Within PBEsol, hexagonal iron monogermanide [P6/mmm, hexagonal] is found to have a density of states within about 0.2 eV of the Fermi level of 0.784 states/eV per atom, a spin polarisation near the Fermi level of -57.26 % and a largest spin moment on one atom of 1.305 μB. Experiment gives FeGe (P6/mmm) an ordered moment of 1.6 μB (single crystal, for Fe, 4.2 K, single-crystal neutron diffraction).
Ti3Ta2Cu5 [P3m1] was studied in LDA (VWN), where its density of states within about 0.2 eV of the Fermi level equals 0.996 states/eV per atom.
Within PBE, cubic manganese metal [Fm-3m, cubic] is found to have a density of states within about 0.2 eV of the Fermi level of 1.496 states/eV per atom, a mean Fermi velocity of 3.956 10⁵ m/s, a shear modulus (Hill average) of 130.9 GPa, a Young's modulus (Hill average) of 340.2 GPa, an elastic constant C11 of 390.7 GPa and an elastic constant C12 of 227.6 GPa. When Mn (I-43m) is measured, the Young's modulus is 200 GPa (293 K). When Mn (α, I-43m) is measured, the shear modulus is 79.5 GPa.
An ultrathin sheet of ZrSeTe (uniaxially strained in-plane by -1%, normal to a shortest lattice vector) was studied in PBEsol, where its mean distance to the nearest neighbour equals 2.730 Å, its height between the outermost atoms equals 3.402 Å, its shortest distance from Te to its first shell of neighbours equals 2.892 Å, its longest distance from Te to its first shell of neighbours equals 2.899 Å and its transverse strain in the plane equals 0.137 %.
Within PBEsol, α-Fe2O3 [R-3c] (remark: doubtful: the run may have ended in a false, metastable or unconverged electronic or spin state) is found to have a calculated smallest direct gap of 0.375 eV. Measurements on it find a smallest direct gap of 2.58 eV (corundum, photoelectrochemical spectral response).
cubic CuRh2O4 (under uniaxial strain of +1.5% in the [110] direction) was studied in PBEsol, where its density equals 7.258 g/cm³, its mean distance to the nearest neighbour equals 2.008 Å, its shortest distance from Rh to its first shell of neighbours equals 2.031 Å and its longest distance from Rh to its first shell of neighbours equals 2.033 Å.
An ultrathin sheet of TaSnSe4 (both in-plane lattice constants changed by -1%) was studied in PBE, where its mean distance to the nearest neighbour equals 2.629 Å, its height between the outermost atoms equals 3.162 Å, its shortest distance from Se to its first shell of neighbours equals 2.593 Å and its longest distance from Se to its first shell of neighbours equals 2.800 Å.
Within PET-OMat-S (machine-learned potential), trigonal CdZn5S5Se [P3m1, trigonal] (under biaxial strain of +0.8% in the (10-10) plane) is found to have an energy relative to the unstrained cell of 0.984 meV/atom and a mean in-plane stress, positive in tension of 0.909 GPa.
Within PBEsol, Ni [Fm-3m] (no spin) (remark: doubtful: the average over energy may be far from the value at the Fermi level itself, and can even change the other way) is found to have a density of states within about 0.4 eV of the Fermi level of 2.112 states/eV per atom.
Within PBE, monoclinic GeSiN2O [P21, monoclinic] (under biaxial strain of +1.5% in the (100) plane) is found to have an energy relative to the unstrained cell of 3.994 meV/atom and a mean in-plane stress, positive in tension of 3.389 GPa.
Within r2SCAN, orthorhombic GeHf2O6 [C222, orthorhombic] is found to have a calculated smallest direct gap of 5.024 eV.
Within LDA, trigonal BiVS2Se2 [P3m1, trigonal] (remark: doubtful: it includes the strain energy of another functional's geometry) is found to have a formation energy of -0.30 eV per atom.
Within PBE, orthorhombic Rh2CoSi4 [Pnma, orthorhombic] is found to have a lattice constant a of 18.60 Å, a lattice constant b of 3.585 Å and a lattice constant c of 5.745 Å.
orthorhombic InGaAlSb3 [Imm2, orthorhombic] (applied [010]–[100] shear of +3%) was studied in PBEsol, where its energy relative to the unstrained cell equals 1.593 meV/atom and its shear stress equals 0.552 GPa.
monoclinic Ga6PAs2Sb3 [Pm, monoclinic] was studied in PET-MAD-S 1.6 (machine-learned potential), where its formation energy equals -0.31 eV per atom.
Within vdW-DF-cx, LaYO3 [P3m1] (+3% biaxial strain in the (0001) plane) is found to have a lowest optical phonon at the zone centre (negative if imaginary) of 125.5 cm⁻¹.